| formula | space group | case | theory | mean atomic volume [Å3/atom] | measured |
|---|---|---|---|---|---|
| orthorhombic MoIr2Zn | Cmmm, orthorhombic | - | r2SCAN | 14 | - |
| Fe6AlGe | P4/mmm | - | r²SCAN+rVV10 | 12 | - |
| orthorhombic MnPt | Pmma, orthorhombic | - | PBEsol | 14 | MnPt (P4/mmm): volume = 14.66 Å³/atom (diffraction) |
| tetragonal V2Ir3Si | P4/mmm, tetragonal | - | SevenNet-l3i5 (machine-learned potential) | 14 | - |
| WMo2Se2Te4 | P-6m2 | -3% biaxial strain in the (0001) plane | rVV10 | 24 | - |
| Ni2AuAl | P4/mmm | - | HSE06 | 13 | - |
| chalcopyrite MgSiP2 | I-42d, tetragonal | - | PET-OMAD-S (machine-learned potential) | 21 | volume = 20.65 Å³/atom (diffraction) |
| rhombohedral ordered Cd0.4Zn0.6Se0.6Te0.4 | R3m, rhombohedral | - | r2SCAN | 27 | - |